Computed values

PtCu3 (Pm-3m)
functional: DFT (PBE)
isotropic Poisson ratio (VRH): 0.354
longitudinal wave velocity of the polycrystalline aggregate: 4.396 km/s
transverse acoustic velocity v_T in polycrystalline form: 2.087 km/s
θ_D from elastic constants: 297.5 K

NaCl-type GaN
functional: DFT (PBEsol)
isotropic Poisson ratio (VRH): 0.229
longitudinal wave velocity of the polycrystalline aggregate: 7.686 km/s
transverse acoustic velocity v_T in polycrystalline form: 4.559 km/s
θ_D from elastic constants: 711.9 K
measured: GaN (P63mc): Poisson's ratio 0.255 (isotropic average of measured elastic constants), longitudinal speed of sound 7.8 km/s (from the single-crystal elastic constants), transverse speed of sound 4.444 km/s (single crystal, average of measured single-crystal elastic constants); GaN (wurtzite, P63mc): Debye temperature 600 K

TaSi3Ge4 (#215)
functional: DFT (PBE)
isotropic Poisson ratio (VRH): 0.338
longitudinal wave velocity of the polycrystalline aggregate: 4.605 km/s
transverse acoustic velocity v_T in polycrystalline form: 2.278 km/s
θ_D from elastic constants: 266.2 K

K4SnO4 (#215)
functional: DFT (PBEsol)
isotropic Poisson ratio (VRH): 0.456

cubic FeS2
functional: DFT (r2SCAN)
isotropic Poisson ratio (VRH): 0.145
longitudinal wave velocity of the polycrystalline aggregate: 8.309 km/s
transverse acoustic velocity v_T in polycrystalline form: 5.353 km/s
θ_D from elastic constants: 741.2 K
measured: Poisson's ratio 0.15 (pyrite), longitudinal speed of sound 8000 m/s, or 8 km/s (pyrite, average P-wave velocity of mineral), transverse speed of sound 5.18 km/s (pyrite, isotropic polycrystalline average), Debye temperature 637 K (calorimetric, from liquid-helium-range heat capacity)

diamond (C)
functional: DFT (PBEsol)
isotropic Poisson ratio (VRH): 0.079
Vickers hardness H_V from an empirical formula: 79.64 GPa
longitudinal wave velocity of the polycrystalline aggregate: 18.03 km/s
transverse acoustic velocity v_T in polycrystalline form: 12.19 km/s
θ_D from elastic constants: 2227 K
measured: Poisson's ratio 0.07 (diamond, CVD), Vickers hardness 7000 kgf/mm² (diamond), longitudinal speed of sound 18500 m/s (diamond), transverse speed of sound 12300 m/s (diamond), Debye temperature 1860 K (diamond, approximate)

OsO3 (#221)
functional: DFT (PBE)
isotropic Poisson ratio (VRH): 0.285
longitudinal wave velocity of the polycrystalline aggregate: 7.250 km/s
transverse acoustic velocity v_T in polycrystalline form: 3.974 km/s
θ_D from elastic constants: 554.7 K

arsenolite (As2O3) (#227)
functional: rev-vdW-DF2
isotropic Poisson ratio (VRH): 0.193
longitudinal wave velocity of the polycrystalline aggregate: 2.684 km/s
transverse acoustic velocity v_T in polycrystalline form: 1.655 km/s
θ_D from elastic constants: 214.3 K
measured: As2O3 (amorphous): Poisson's ratio 0.32; As2O3 (phase not stated): Debye temperature 140 K (calorimetric)

diamond-cubic Ge (Fd-3m)
functional: DFT (PBEsol)
isotropic Poisson ratio (VRH): 0.214
Vickers hardness H_V from an empirical formula: 7.231 GPa
longitudinal wave velocity of the polycrystalline aggregate: 4.989 km/s
transverse acoustic velocity v_T in polycrystalline form: 3.009 km/s
θ_D from elastic constants: 349.3 K
measured: Poisson's ratio 0.27 (diamond, 300 K), Vickers hardness 780 kgf/mm² (diamond), longitudinal speed of sound 5400 m/s (low frequency), transverse speed of sound 3.207 km/s (cubic, 0 K), Debye temperature 374 K (pure)

Cs2AgAlF6 (Fm-3m)
functional: DFT (PBE)
isotropic Poisson ratio (VRH): 0.391
longitudinal wave velocity of the polycrystalline aggregate: 3.270 km/s
transverse acoustic velocity v_T in polycrystalline form: 1.385 km/s
θ_D from elastic constants: 180.5 K

rocksalt SrSe (#225)
functional: DFT (r2SCAN)
isotropic Poisson ratio (VRH): 0.227
longitudinal wave velocity of the polycrystalline aggregate: 4.355 km/s
transverse acoustic velocity v_T in polycrystalline form: 2.589 km/s
θ_D from elastic constants: 271.8 K

B1 PbTe
functional: DFT (r2SCAN)
isotropic Poisson ratio (VRH): 0.248
longitudinal wave velocity of the polycrystalline aggregate: 3.137 km/s
transverse acoustic velocity v_T in polycrystalline form: 1.816 km/s
θ_D from elastic constants: 184.0 K
measured: Poisson's ratio 0.26, longitudinal speed of sound 2900 m/s, or 2.9 km/s (NaCl type), transverse speed of sound 1610 m/s (rock-salt, ultrasonic), Debye temperature 176.7 K (rock salt, 0 K, from elastic constants, ultrasonic wave velocity)

B3 AlAs
functional: DFT (r2SCAN)
isotropic Poisson ratio (VRH): 0.253
Vickers hardness H_V from an empirical formula: 6.832 GPa
longitudinal wave velocity of the polycrystalline aggregate: 6.081 km/s
transverse acoustic velocity v_T in polycrystalline form: 3.497 km/s
θ_D from elastic constants: 407.4 K
measured: Poisson's ratio 0.27, Knoop hardness 5 GPa, longitudinal speed of sound 5.7 km/s (approximate, derived from GaAs/AlAs superlattice line frequencies with elastic model, along growth axis, Raman folded acoustic phonons), Debye temperature 417 K (sphalerite)

α′-Ag3In (#221)
functional: DFT (r2SCAN)
isotropic Poisson ratio (VRH): 0.385
longitudinal wave velocity of the polycrystalline aggregate: 3.497 km/s
transverse acoustic velocity v_T in polycrystalline form: 1.514 km/s
θ_D from elastic constants: 192.9 K

Cs2HgTe (#225)
functional: DFT (PBEsol)
isotropic Poisson ratio (VRH): 0.286
longitudinal wave velocity of the polycrystalline aggregate: 1.995 km/s
transverse acoustic velocity v_T in polycrystalline form: 1.092 km/s
θ_D from elastic constants: 103.8 K

rocksalt CdS (#225)
functional: DFT (PBE)
isotropic Poisson ratio (VRH): 0.305
longitudinal wave velocity of the polycrystalline aggregate: 4.482 km/s
transverse acoustic velocity v_T in polycrystalline form: 2.375 km/s
θ_D from elastic constants: 287.2 K
measured: CdS (P63mc): longitudinal speed of sound 4.5 km/s (300 K), Debye temperature 215 K (from elastic constants, low-temperature limit, T = 0); CdS (hexagonal, P63mc): Poisson's ratio 0.38 (293 K, polycrystal average from single-crystal data); CdS (hexagonal, class 6mm, P63mc): transverse speed of sound 1800 m/s, or 1.8 km/s (piezoelectrically stiffened shear mode v4D)